At the HSE06 level, IrAu7 (Fm-3m) shows a density of states within about 0.2 eV of the Fermi energy of 0.393 states/eV per atom.

At the r2SCAN+rVV10 level, tetragonal Ca2CrIO3 (P4/nmm, tetragonal) shows a wavenumber of the lowest-lying optical phonon at the Brillouin zone centre (negative if imaginary) of 14.22 cm-1.

According to HSE06, tetragonal V7Cu intermetallic (I4/mmm, tetragonal) has a wavenumber of the lowest-lying optical phonon at the Brillouin zone centre (negative if imaginary) of 92.59 cm-1.

At the SevenNet-0 (machine-learned potential) level, trigonal magnesium platinum fluoride MgPtF6 (P-31c, trigonal) (remark: without LO-TO splitting) shows a highest Γ-point phonon frequency of 616 cm-1.

At the LDA level, Bi2MoO6 (Aea2) shows a calculated lowest direct bandgap of 1.958 eV.

At the rSCAN level, cubic Cr3Co intermetallic (Pm-3n, cubic) (remark: doubtful: it includes the strain energy of another functional's geometry) shows a ΔHf of 0.28 eV atom⁻¹.

At the HSE12 level, triclinic C15H30InN3O3S3 (P-1, triclinic) (P = 1.5 GPa) shows a calculated lowest direct bandgap of 5.289 eV.

According to TM, LaNaSeSO8 (P3m1) (remark: doubtful) has a hole effective mass (harmonic mean over directions) of 2.533 m₀.

At the HSE06 level, chalcopyrite-type CuN2P (-1.6% [001] uniaxial strain) shows a volume per atom of 9.5 A^3/atom.

In the lab, Fe3Ga (Fm-3m) shows an ordered moment of 2.5 μB (for Fe). At the MVS level, L12 Fe3Ga shows a density of states within about 0.2 eV of the Fermi energy of 0.550 states/eV per atom, an avg. Fermi velocity vF of 3.264 10⁵ m/s, a spin polarisation of the electronic states near the Fermi level of -39.67 % and a max. atomic spin moment ms of 2.646 μB.

According to OFR2, tetragonal TaCo5Al4 intermetallic (P4/mmm, tetragonal) (remark: doubtful: it includes the strain energy of another functional's geometry) has a ΔHf of -0.52 eV atom⁻¹.

At the PBEsol level, trigonal PdCo6Au2In3 intermetallic (P3m1, trigonal) shows a total magnetic moment per atom of 0.75 μ_B/atom.

According to r2SCAN, rhombohedral CrRuIrGa intermetallic (R3m, rhombohedral) (+1% [1-100] uniaxial strain) has an E_strained − E_unstrained of 1.545 meV atom⁻¹ and a uniaxial tensile stress (negative in compression) of 3.622 GPa.

At the r2SCAN+SOC level, tetragonal ZnTa4In5 intermetallic (P4/mmm, tetragonal) shows a ΔHf of 0.17 eV atom⁻¹.

According to r2SCAN+D3(BJ), monoclinic ordered TaTe1.75S0.25 (Pm, monoclinic) has a minimum first-shell coordination distance d_min of Ta of 2.441 angstrom and a d_max from Ta to its first coordination shell of 2.812 angstrom.

According to rVV10, triclinic C6H12AgN2O8 (P-1, triclinic) (P = 8 GPa) has a calculated energy gap of 0.00 eV.